First-principles data

Formula	Space group	Case	Method	Remark	Result	observed
chalcopyrite LiGaTe2	I-42d, No. 122	-	DFT (PBEsol)	-	a-axis lattice constant 6.319 Å; c-axis lattice parameter 11.77 Å; mass density 4.693 g cm⁻³; mean distance to the closest neighbouring atom 2.649 Å	a = 6.338, c = 11.701 Å (chalcopyrite, 300 K, powder XRD)
CaNi2	Fd-3m, No. 227	keeping the CaPd2 lattice	revPBE	-	net spin moment 0.15 μ_B/atom	-
In2AlAs3	I-4m2, No. 119	keeping the In2AlP3 lattice	DFT (PBEsol)	-	calculated min. direct gap 0.884 eV	-
Co3NiAl4	Im-3m, No. 229	-	DFT-LDA	doubtful: it includes the strain energy of another functional's geometry	ΔE_mix vs. Pm-3m NiAl and Pm-3m CoAl 16.52 meV/atom	-